Computed values

MnCo2Sn3 in Cmmm
functional: HSE06
remark: doubtful: it relaxed to a cell whose proportions differ from the given one's by over 8%
calculated band-gap energy: 0.00 eV

V$_{2}$CGe in R$\bar{3}$m, no. 166
functional: optB86b-vdW
volume: 12.0 Å³/atom

eta-Ti3N2 in R-3m, at 4.5 GPa
functional: PBEsol
volume: 10.7 Å³/atom

ZnAlB$_{4}$ in P6/mmm, no. 191
functional: TM
density of states within about 0.2 eV of the Fermi energy: 0.131 states/eV per atom

Fr$_{2}$KYCl$_{6}$ in Fm$\bar{3}$m, no. 225
functional: PBEsol
minimum optical phonon frequency ω$_{min}$ at the Γ point (imaginary modes negative): -37.81 cm-1
relative permittivity ε$_{r}$ (electronic contribution, averaged over directions): 2.753
n$_{∞}$ (orientational average): 1.659
extraordinary minus ordinary refractive index: 0.000

Ni$_{4}$Ag in R$\bar{3}$m, no. 166
functional: EAM (force field)
G$_{H}$: 45.61 GPa
Hill-averaged Young's modulus: 121.9 GPa
C$_{11}$: 203.4 GPa
C$_{12}$: 92.33 GPa
C$_{13}$: 74.97 GPa
C$_{33}$: 229.5 GPa

CuSbS in C2/m, no. 12, under 3 GPa
functional: PBEsol
volume: 18.8 Å³/atom

In$_{3}$P$_{2}$As in I$\bar{4}$m2, no. 119
functional: r2SCAN
calculated E$_{g}$^dir: 0.686 eV

La$_{3}$Sn$_{2}$Ga in P$\bar{3}$m1, no. 164
functional: LDA
volume: 28.3 Å³/atom

Ag7Pt in Fm-3m
functional: PBEsol
E$_{form}$: -0.01 eV atom⁻¹

ZnAl$_{2}$HfN$_{4}$ in I$\bar{4}$2m, no. 121
functional: BEEF-vdW
remark: doubtful
hole conductivity effective mass (directional harmonic mean): 2.229 mₑ

MgZn$_{2}$Ge$_{3}$As$_{6}$ in C2, no. 5
functional: r2SCAN+SOC
remark: doubtful: it includes the strain energy of another functional's geometry
E$_{form}$: -0.23 eV atom⁻¹

VPd2Ag in P4/mmm
functional: HSE06
remark: without LO-TO splitting
highest-frequency Γ mode without LO–TO splitting: 266 cm-1

Nb$_{4}$Pt in I4/m, no. 87
functional: HSE12s
volume: 17.2 Å³/atom

Ga$_{2}$Al$_{2}$N$_{3}$As in P3m1, no. 156, under 20 GPa
functional: PET-MAD-S 1.6 (machine-learned potential)
minimum optical phonon frequency ω$_{min}$ at the Γ point (imaginary modes negative): 70.01 cm-1

K2MgTe2 in Ibam
functional: PET-OMAD-S+D3(BJ) (machine-learned potential)
incompressibility: 21 GPa

CaCd$_{5}$ in P6/mmm, no. 191
functional: PET-OMAD-S (machine-learned potential)
remark: without LO-TO splitting
highest-frequency Γ mode without LO–TO splitting: 185 cm-1

YZrIn$_{2}$ in Fm$\bar{3}$m, no. 225
functional: PBEsol
remark: doubtful: the cell is unstable against strain in DFT
C$_{11}$: 48.94 GPa
C$_{12}$: 94.90 GPa
C$_{44}$: 43.52 GPa

PtAg$_{5}$ in P$\bar{6}$m2, no. 187
functional: r2SCAN
bulk resistivity at room temperature: 2.7 μΩ cm

Si3C in P63mc
functional: HISS
density of states within about 0.2 eV of the Fermi energy: 0.050 states/eV per atom

TaNb$_{2}$S$_{2}$Se$_{4}$ in P3m1, no. 156
functional: r2SCAN+rVV10
minimum optical phonon frequency ω$_{min}$ at the Γ point (imaginary modes negative): 21.40 cm-1

MgPb3S3Se in R3m
functional: PBEsol
C$_{33}$: 95.61 GPa
C$_{44}$: 45.37 GPa
Poisson's ratio (Voigt–Reuss–Hill average): 0.288
aggregate compressional wave velocity V$_{P}$: 3.820 km/s
polycrystalline transverse sound velocity: 2.086 km/s
Debye temperature derived from elastic moduli: 239.2 K

Y$_{2}$AgGa in Amm2, no. 38
functional: r2SCAN
calculated density: 6.094 g cm⁻³
mean nearest-neighbour (NN) spacing: 2.961 Å
length of lattice vector a: 4.551 Å
unit cell dimension b: 3.790 Å
unit cell dimension c: 11.23 Å
⟨d$_{NN}$⟩ (Ga site, 9-fold coordination): 3.036 Å

L12 TiPd$_{3}$
functional: revTPSS
volume: 14.5 Å³/atom
measured: volume 13.94 Å³/atom (diffraction)